First-principles data

C, P substituting for C in a sheet, 1 in 32 by GGA-PBEsol → lattice constant a 2.474 Å, height between the outermost atoms 1.258 Å, mean distance from the doped site to its 3 nearest neighbours 1.754 Å, change in area per atom 1.067 %
Sn<sub>2</sub>Sr<sub>3</sub>O<sub>7</sub> (Cmcm), Sb at the Sn position (Sb<sub>Sn</sub>), 1/4 substitution by r2SCAN meta-GGA → lattice constant a 20.67 Å, lattice constant b 5.850 Å, lattice constant c 5.766 Å, mean distance from the doped site to its 6 nearest neighbours 2.053 Å, change in volume per atom 1.740 %
GeSi2N4 (Pm), C substituting for N (site 2 of 8), 12.5% C by r2SCAN meta-GGA → lattice constant a 7.900 Å, lattice constant b 2.937 Å, lattice constant c 7.865 Å, mean distance from the doped site to its 3 nearest neighbours 1.865 Å, change in volume per atom 2.515 %
Zn<sub>2</sub>Mg<sub>5</sub>O<sub>7</sub> (R-3m) by GGA-PBEsol → lattice constant a 2.994 Å, lattice constant c 51.15 Å
SnIn (Pm-3m), Al at the In position (Al<sub>In</sub>), 1/16 substitution by GGA-PBEsol → lattice constant a 3.725 Å, mean distance from the doped site to its 8 nearest neighbours 3.031 Å, change in volume per atom -0.716 %
VTiO<sub>4</sub> (I-4m2) by GGA-PBE → lattice constant a 3.780 Å, lattice constant c 9.584 Å, density 3.949 g/cm³, mean distance to the nearest neighbour 1.933 Å, shortest distance between two atoms 1.927 Å
In<sub>2</sub>Pt (Fm-3m) by GGA-PBEsol → lattice constant a 6.360 Å; vs experimental value: a = 6.35 Å (C1 (fluorite or antifluorite type))
B2 MgAg (Pm-3m) by GGA-PBE → lattice constant a 3.333 Å; vs experimental value: a = 3.287 Å (CsCl type (B2))
In3AlN4 (R3m) by GGA-PBE → lattice constant a 3.447 Å, lattice constant c 34.08 Å
TaSiC<sub>2</sub> (P3m1), vanadium at the Si position, 1/9 substitution by GGA-PBEsol → lattice constant a 3.219 Å, lattice constant c 5.446 Å, mean distance from the doped site to its 4 nearest neighbours 2.019 Å, change in volume per atom 0.186 %
Cs2NiO2 (I4/mmm), Ga substituting for Ni, 1 in 5 by GGA-PBEsol → lattice constant a 4.337 Å, lattice constant c 13.55 Å, mean distance from the doped site to its 2 nearest neighbours 1.687 Å, change in volume per atom 0.451 %
antimony telluride, freestanding sheet by DFT-LDA → lattice constant a 4.194 Å, lattice constant b 10.36 Å, mean distance to the nearest neighbour 2.895 Å, height between the outermost atoms 6.440 Å, mean distance from Te to its 3 nearest neighbours 2.977 Å
ordered GaTe<sub>0.5</sub>Se<sub>0.25</sub>S<sub>0.25</sub> (P3m1), Ge at the Ga position (Ge<sub>Ga</sub>) (site 1 of 4), 1/16 substitution by PBE+D3(BJ) → lattice constant a 3.919 Å, lattice constant c 16.16 Å, mean distance from the doped site to its 4 nearest neighbours 2.519 Å, change in volume per atom 0.470 %
Pb<sub>2</sub>OFCl (Cmme) by GGA-PBE → lattice constant a 5.818 Å, lattice constant b 12.78 Å, lattice constant c 5.866 Å, density 7.383 g/cm³, mean distance to the nearest neighbour 2.541 Å, shortest distance between two atoms 2.337 Å; vs experimental value: a = 5.727, b = 12.541, c = 5.722 Å (diffraction, on the paper's own axes)
ordered Sn<sub>0.75</sub>Ge<sub>0.25</sub>O<sub>2</sub> (Immm) by r2SCAN meta-GGA → lattice constant a 6.253 Å, lattice constant b 6.617 Å, lattice constant c 6.634 Å
InGaAlN3 (Cm) by GGA-PBEsol → lattice constant a 10.84 Å, lattice constant b 3.247 Å, lattice constant c 4.621 Å, density 5.726 g/cm³, mean distance to the nearest neighbour 1.942 Å, β of the conventional cell 115.2 °
GeSi<sub>4</sub>C (P3m1), In at the Ge position (In<sub>Ge</sub>), biaxially strained by -2% in the ordered crystal's own (0001) plane, 1 out of 4 by GGA-PBEsol → lattice constant a 3.540 Å, lattice constant c 9.327 Å, mean distance from the doped site to its 4 nearest neighbours 2.512 Å, change in volume per atom 1.908 %
ordered W<sub>0.5</sub>Mo<sub>0.5</sub>O<sub>3</sub> (Pmn2<sub>1</sub>) by rev-vdW-DF2 → lattice constant a 3.739 Å, lattice constant b 14.19 Å, lattice constant c 3.842 Å, density 6.123 g/cm³, mean distance to the nearest neighbour 1.788 Å, mean spacing of the layers 7.096 Å
half-Heusler CoTiAs (F-43m) by GGA-PBE → lattice constant a 5.606 Å, density 6.850 g/cm³, mean distance to the nearest neighbour 2.428 Å, mean distance from As to its 4 nearest neighbours 2.428 Å
FeMg<sub>3</sub>B<sub>8</sub> (Cmmm) by GGA-PBE → lattice constant a 6.747 Å, lattice constant b 10.50 Å, lattice constant c 3.029 Å
Mg<sub>3</sub>H<sub>4</sub>O<sub>5</sub> (P-3m1), Sb at the Mg position (Sb<sub>Mg</sub>) (site 1 of 2), 1/12 substitution by r²SCAN+D3(BJ) → lattice constant a 3.134 Å, lattice constant c 12.03 Å, change in volume per atom 6.572 %
TiWSe<sub>2</sub>Te<sub>2</sub> (P-6m2) by rev-vdW-DF2 → lattice constant a 3.513 Å, lattice constant c 13.16 Å
barium manganate(V) (R-3m) by GGA-PBEsol → lattice constant a 5.659 Å, lattice constant c 21.25 Å; vs experimental value: a = 5.711, c = 21.444 Å (295 K, diffraction)
shandite-type Pb<sub>2</sub>Rh<sub>3</sub>Se<sub>2</sub>, Te at the Se position (Te<sub>Se</sub>), 1/8 substitution by GGA-PBEsol → lattice constant a 5.727 Å, lattice constant c 14.54 Å, mean distance from the doped site to its 3 nearest neighbours 2.557 Å, change in volume per atom 1.139 %
W2MoVS8 (Pmm2) by PBE+D3(BJ) → lattice constant a 3.151 Å, lattice constant b 11.90 Å, lattice constant c 5.461 Å
ordered Sn<sub>1.5</sub>Si<sub>1.5</sub>N<sub>4</sub> (P-6), C at the N position (C<sub>N</sub>) (next to 3 Si), 1/16 substitution by r2SCAN meta-GGA → lattice constant a 8.285 Å, lattice constant c 3.144 Å, mean distance from the doped site to its 3 nearest neighbours 1.835 Å, change in volume per atom 1.655 %
ScSb<sub>3</sub>Se<sub>4</sub>Te<sub>2</sub> (Cm) by PBE+D3(BJ) → lattice constant a 7.009 Å, lattice constant b 4.046 Å, lattice constant c 19.27 Å
rock-salt aluminum arsenide, Hg at the Al position (Hg<sub>Al</sub>), 1/16 substitution by r2SCAN meta-GGA → lattice constant a 5.289 Å, mean distance from the doped site to its 6 nearest neighbours 2.758 Å, change in volume per atom 1.732 %
tungsten sulfoselenide (P3m1), Ta at the W position (Ta<sub>W</sub>) (next to 6 S), 1/12 substitution by PBE+D3(BJ) → lattice constant a 3.236 Å, lattice constant c 18.44 Å, mean distance from the doped site to its 6 nearest neighbours 2.447 Å, change in volume per atom 0.039 %
NiCo<sub>2</sub>Fe<sub>3</sub> (P4/mmm) by GGA-PBEsol → lattice constant a 2.835 Å, lattice constant c 8.193 Å
iron(II) iodide, freestanding sheet, +0.5% in-plane biaxial strain by GGA-PBE (remark: not the ground state) → lattice constant a 4.041 Å, height between the outermost atoms 3.207 Å
α-germanium nitride, S at the N position (S<sub>N</sub>) (site 1 of 4), 1/16 substitution by GGA-PBEsol → lattice constant a 8.396 Å, lattice constant c 6.099 Å, mean distance from the doped site to its 3 nearest neighbours 2.239 Å, change in volume per atom 6.102 %